DFT results

Crystal, Space group, System, Theory, Remark, Result, experiment
rock-salt potassium chloride, Fm-3m, -, DFT-PBE, -, Hill shear modulus 9.25 GPa; E_VRH 23.34 GPa; elastic tensor component C11 36.29 GPa; elastic tensor component C12 6.32 GPa; elastic tensor component C44 6.63 GPa, "shear modulus = 10 GPa (cubic, polycrystal, 293 K), Young's modulus = 24.25 GPa (NaCl structure, polycrystal, 298 K, Voigt-Reuss-Hill average of single-crystal constants, from single-crystal elastic constants), C11 = 40.69 GPa (cubic, single crystal, 298 K), C12 = 6.6 GPa (300 K), C44 = 6.2 GPa (rock-salt, single crystal, 293 K)"
AlP₃N₄, Pmm2, -, PBE+D3(BJ), -, average volume per atom 11 Å3/atom, -
Sb₄S₃Te₃, C2/m, -, PBE+D3(BJ), -, cell length a 20.14 Å; unit cell dimension b 4.073 Å; unit-cell parameter c 6.905 Å; theoretical density 5.683 g cm⁻³; mean nearest-neighbour distance 2.770 Å; lattice angle β of the conventional cell 94.47 deg, -
sodium iron trifluoride, Cmcm, ferromagnetic (001) sheets with alternating magnetization, DFT-r2SCAN, -, largest single-site spin moment (m_max) 3.616 μB, "NaFeF3 (Pnma): ordered moment = 4.25 μB (for Fe, at 2 K, by neutron diffraction, on a powder)"
Pb₅S₃Se₂, R-3m, +1.5% equibiaxial strain in (0001), PET-OMAD-S (machine-learned potential), -, ΔE vs. the undeformed cell 1.967 meV atom⁻¹; average in-plane stress (tensile positive) 0.796 GPa, -
Ti₂SrSnO₆, Amm2, -, mBJ, -, CBM effective mass 1.00 mₑ, -
Ga2InN3, P-3m1, -, SCAN, -, calculated Eg (direct) 1.420 eV, -
CuPt-ordered GaInAs₂, -, -1% equibiaxial strain in (0001), DFT-PBEsol, without LO-TO splitting, ω_max(Γ) 253 1/cm, -
NbTaZrSi₆, P2, -, DFT-PBEsol, -, average volume per atom 15 Å3/atom, -
HfZr₃S₈, P-4m2, -, DFT-PBE, -, CBM effective mass 0.17 mₑ, -
zinc tin nitride, R3m, -, DFT-PBE, -, average volume per atom 14 Å3/atom, -
In₂Ir₃LiMg₂, P-4m2, -, MACE-MPA-0 (machine-learned potential), -, enthalpy of formation -0.3 eV per atom, -
ZnSn₂CdO₄, Pmm2, -, r2SCAN+D3(BJ), -, distance from Sn to its farthest first-shell neighbor 2.185 Å, -
HfAl₂SrO₆, Imm2, -, DFT-PBEsol, -, average volume per atom 10 Å3/atom, -
Ru₄WNbTa₂, P4mm, under 2 GPa, DFT-r2SCAN, -, calculated band gap Eg 0.0 eV, -
AlCu₂Co, Immm, -, DFT-PBEsol, -, electronic DOS in a window of about ±0.2 eV centered on the Fermi energy 0.676 states/eV per atom; Fermi-surface average of vF 3.412 10⁵ m/s, -
WZrHfSe₆, P3m1, -, PET-MAD-S 1.6 (machine-learned potential), doubtful: it includes the strain energy of another functional's geometry, enthalpy of formation -1.1 eV per atom, -
MgGePb2N4, I-4, -, PET-MAD-S 1.6 (machine-learned potential), -, elastic tensor component C44 43.49 GPa; isotropic Poisson ratio (VRH) 0.394; vL (polycrystal) 4.172 km/s; vt (polycrystal) 1.746 km/s; ΘD (elastic) 237.0 K, -
GaTaB₄, Pmmm, -, MACE-MPA-0 (machine-learned potential), doubtful: it relaxed to a cell whose proportions differ from the given one's by over 8%, softest optical mode frequency at q = 0 (negative if unstable) -41.06 1/cm, -
RuCoNiSi6, P3m1, +1% biaxial strain in the (0001) plane, DFT-PBE, -, calculated band gap Eg 0.0 eV, -
VNb₂WO₈, Pm, uniaxial [100] strain of -3%, DFT-PBEsol, -, spin polarization around the Fermi energy 20.36 %; largest single-site spin moment (m_max) 1.207 μB; ΔE vs. the undeformed cell 4.325 meV atom⁻¹; axial stress under uniaxial loading (tensile positive) -4.103 GPa, -
CuMgSbBr, P4/mmm, -, PET-OMat-S (machine-learned potential), -, average volume per atom 23 Å3/atom, -
BiSr₆Na₂SbO₁₂, R-3, -, SevenNet-l3i5 (machine-learned potential), -, average volume per atom 15 Å3/atom, -
Ti₂ZrBa₃O₉, P4/mmm, -, DFT-PBEsol, -, CBM effective mass 0.64 mₑ, -
Pb₄SSeTe₂, Pmm2, -, DFT-PBEsol, -, average volume per atom 30 Å3/atom, -
CrTlSiO₄, P2₁3, -, DFT-r2SCAN, -, net spin moment 0.4 Bohr magnetons per atom, -
Mo₄ZrHfN₆, P3m1, -0.8% equibiaxial strain in (0001), DFT-PBE, -, electronic DOS in a window of about ±0.4 eV centered on the Fermi energy 0.382 states/eV per atom; ΔE vs. the undeformed cell 2.596 meV atom⁻¹; average in-plane stress (tensile positive) -4.616 GPa, -
PdHfSi, Pnma, under +0.75% shear between [001] and [010], DFT-PBE, -, ΔE vs. the undeformed cell 0.282 meV atom⁻¹; shear stress τ 0.743 GPa, -
bcc palladium, -, -, EAM (force field), doubtful: the cell is unstable against strain in DFT, Hill shear modulus 24.38 GPa; E_VRH 70.22 GPa, "Pd (Fm-3m): shear modulus = 48.3 GPa, Young's modulus = 123 GPa (polycrystal, 293 K)"
Sn₂Au₂CuAg, Immm, +1% equibiaxial strain in (010), vdW-DF-cx, doubtful: it relaxed to a cell whose proportions differ from the given one's by over 8%, average volume per atom 19 Å3/atom, -
Bi₂AuAgK₄, C2/m, +1% equibiaxial strain in (100), DFT-PBE, -, hole effective mass (harmonic mean over directions) 1.131 mₑ; ΔE vs. the undeformed cell 0.401 meV atom⁻¹; average in-plane stress (tensile positive) 0.212 GPa, -
β-BiI, C2/m, +1% biaxial strain in the (100) plane, rev-vdW-DF2, -, ΔE vs. the undeformed cell 0.757 meV atom⁻¹; average in-plane stress (tensile positive) 0.306 GPa, -